Calculated properties

Calculations on V4ZnSnC2 in P-6m2, hexagonal with r2SCAN yield a formation energy from the elements of -0.38 eV/atom.
Calculations on Pt3In2Sn2 in C2/m, monoclinic with r2SCAN yield a formation energy from the elements of -0.52 eV/atom.
With r2SCAN+rVV10, we obtain for SnTa2Te4 in P21/c, monoclinic a formation energy from the elements of -0.38 eV/atom.
Calculations on Y2Fe3Ir2B4 in Fmmm with r2SCAN yield a formation energy from the elements of -0.50 eV/atom.
With r2SCAN, we obtain for TaPd2Au2 in C2/m, monoclinic a formation energy from the elements of -0.33 eV/atom.
Calculations on Th2Co17 in R-3m, rhombohedral with r2SCAN yield a formation energy from the elements of -0.06 eV/atom.
Calculations on TlSr2YCl8 in P2/m, monoclinic with r2SCAN+rVV10 yield a formation energy from the elements of -2.50 eV/atom.
Calculations on VMnAlB2 in Amm2, orthorhombic with r2SCAN yield a formation energy from the elements of -0.53 eV/atom.
With r2SCAN, we obtain for LaBiO2S in P21/m a formation energy from the elements of -2.23 eV/atom.
With r2SCAN, we obtain for C14 NbMn2 a formation energy from the elements of -0.06 eV/atom. In the lab, it shows a formation enthalpy of -45.04 kJ/mol (C14 Laves, MgZn2-type, 298 K, drop isoperibolic calorimetry in Ni bath).
With r2SCAN, we obtain for Co3Pt in Cmmm, orthorhombic a formation energy from the elements of -0.02 eV/atom.
With r2SCAN, we obtain for TaCoIrZn in F-43m a formation energy from the elements of -0.45 eV/atom.
Calculations on Fe8Co2Ni in C2/m, monoclinic with r2SCAN yield a formation energy from the elements of -0.09 eV/atom.
With r2SCAN, we obtain for NiAu2Sn4 in C2/m, monoclinic a formation energy from the elements of -0.15 eV/atom.
Calculations on Li3Zn2 in R-3m with r2SCAN yield a formation energy from the elements of -0.17 eV/atom.
With r2SCAN, we obtain for Cu6InGe in Pmm2, orthorhombic a formation energy from the elements of 0.01 eV/atom.
Calculations on Y2CuScTe5 in Cmc21, orthorhombic with r2SCAN+rVV10 yield a formation energy from the elements of -1.30 eV/atom.
With r2SCAN+rVV10, we obtain for KAgSe in P63/mmc, hexagonal a formation energy from the elements of -0.80 eV/atom.
With r2SCAN+rVV10, we obtain for C16H13BrO in P-1, triclinic a formation energy from the elements of -0.05 eV/atom.
With r2SCAN, we obtain for ScTaIr6 in P4/mmm, tetragonal a formation energy from the elements of -0.72 eV/atom.
With r2SCAN, we obtain for SrPdIn in C2/m, monoclinic a formation energy from the elements of -0.69 eV/atom.
With r2SCAN, we obtain for Y6GaSe3S2 in C2/m, monoclinic a formation energy from the elements of -1.94 eV/atom.
Calculations on K2EuI4 in Pbam, orthorhombic with r2SCAN+rVV10 yield a formation energy from the elements of -1.76 eV/atom.
With r2SCAN+rVV10, we obtain for Hg2SBrCl in C2/m, monoclinic a formation energy from the elements of -0.49 eV/atom.
Calculations on Na5Co3F14 in P21/c, monoclinic with r2SCAN+U yield a formation energy from the elements of -2.58 eV/atom.
With r2SCAN, we obtain for Lu6FeSb2 in P-62m, hexagonal a formation energy from the elements of -0.58 eV/atom.
Calculations on La2InSi2 in Pbam, orthorhombic with r2SCAN yield a formation energy from the elements of -0.77 eV/atom.
With r2SCAN+rVV10, we obtain for Sr5Bi3N in I4/mcm, tetragonal a formation energy from the elements of -1.04 eV/atom.
Calculations on Zr2TiInO in P4/mmm, tetragonal with r2SCAN yield a formation energy from the elements of -1.29 eV/atom.
Calculations on Sc3MgC in C2/m, monoclinic with r2SCAN yield a formation energy from the elements of -0.34 eV/atom.
With r2SCAN, we obtain for LiPaCSe in R-3m, rhombohedral a formation energy from the elements of -1.13 eV/atom.
Calculations on Sr2CaAu6 in P6/mmm with r2SCAN yield a formation energy from the elements of -0.76 eV/atom.